crystal	symmetry	system	expt.	theory	remark	result
hcp Nb	P63/mmc	-	-	r²SCAN	-	density of states within about 0.2 eV of the Fermi energy 1.321 states/eV per atom; avg. Fermi velocity vF 4.855 10⁵ m/s
KLiBi2O6	R3	-	-	WC	doubtful: it includes the strain energy of another functional's geometry	formation energy per atom -1.16 eV per atom
alpha-chromium(III) oxide	-	uniaxial strain ε = -1.5% along [0001]	unstrained Cr2O3 (R-3c): a = 4.96, c = 13.584 Å; unstrained Cr2O3 (hexagonal, R-3c): density = 5.2 g/cm³ (listed as specific gravity)	GGA-PBEsol	-	a-axis length 4.879 angstrom; unit-cell edge length c 13.53 angstrom; volumetric mass density 5.430 g cm⁻³; mean nearest-neighbor separation 1.939 angstrom; smallest first-neighbour distance of chromium 1.939 angstrom; maximum distance from Cr to its first-shell neighbors 1.996 angstrom
Ta2WMo2C5	P3m1	-	-	GGA-PBEsol	-	formation energy per atom -0.23 eV per atom
K3Ta2NbO9	P4/mmm	+1% biaxial strain in the (110) plane	-	MACE-MPA-0 (machine-learned potential)	-	strain energy Es 2.759 meV per atom; mean in-plane stress (negative in compression) 3.303 GPa
La2TiVO6	Fm-3m	-	-	LDA	-	lowest zone-center optical phonon frequency (negative if imaginary) -131.3 cm-1
Ga3P2N	-	isolated sheet	-	r²SCAN	-	theoretical band gap 1.68 eV
Cd4S2SeTe	P4mm	-	-	rev-vdW-DF2	-	formation energy per atom -0.46 eV per atom
zinc germanium nitride	P3m1	-	ZnGeN2 (Pna21): volume = 11.40 Å³/atom (diffraction)	GGA-PBE	-	volume per atom 12.0 Å3/atom
titanium orthosilicate	Cmmm	-	-	PBEsol+U	-	volume per atom 9.1 Å3/atom
SnSc2Te4	-	isolated sheet	-	HSE	-	theoretical band gap 1.11 eV
YScIn2N4	I4/mmm	strained +4.5% in shear between [001] and [100]	-	GGA-PBE	-	strain energy Es 9.636 meV per atom; shear component of the stress tensor 5.191 GPa
Zr2Se3Te	P-3m1	-	-	PBE+D3(BJ)	-	density of states within about 0.4 eV of the Fermi energy 0.233 states/eV per atom
alpha-iron	-	-	volume = 11.76 Å³/atom (298 K, diffraction)	r²SCAN	-	volume per atom 11.8 Å3/atom
Pd4SiGe3	P21/m	at 9 GPa	-	r²SCAN	-	maximum distance from Si to its first-shell neighbors 2.815 angstrom; relative volume change -5.383 %
ReSeTe	-	isolated sheet	-	SevenNet-l3i5 (machine-learned potential)	-	average in-plane Young's modulus of the sheet 13.21 N/m
AlGa3N4	Cm	-	-	GFN1-xTB (tight binding)	-	volume per atom 12.8 Å3/atom
Cu2GePSb	P4mm	at the lattice parameters of Cu2GePAs	-	GGA-PBE	-	mean nearest-neighbor separation 2.527 angstrom; mean distance between the antimony site and the 5 closest atoms 2.655 angstrom
Cd4Si3GeN8	P1	-	-	PBE0@PBE	-	theoretical band gap 3.29 eV
ScBN2	C2/m	-	-	SevenNet-l3i5 (machine-learned potential)	without LO-TO splitting	highest Γ-point phonon frequency 1094 cm-1
boron nitride	Fmm2	+4.5% (010) biaxial strain	unstrained BN (hexagonal, P63/mmc): highest zone-centre phonon = 1370 cm⁻¹ (Lorentz oscillator parameters from literature infrared data)	rev-vdW-DF2	without LO-TO splitting	highest Γ-point phonon frequency 1111 cm-1
Co2NiSi2	P-4c2	-	-	GGA-PBE	-	net spin moment 0.15 Bohr magnetons per atom
TlBiO3	Pm-3m	-	-	PW91	-	volume per atom 16.0 Å3/atom
α-gallium(III) oxide	-	uniaxial strain ε = -2% along [0001]	-	PET-OMAD-S (machine-learned potential)	-	strain energy Es 3.156 meV per atom; axial stress under uniaxial loading (tensile positive) -5.269 GPa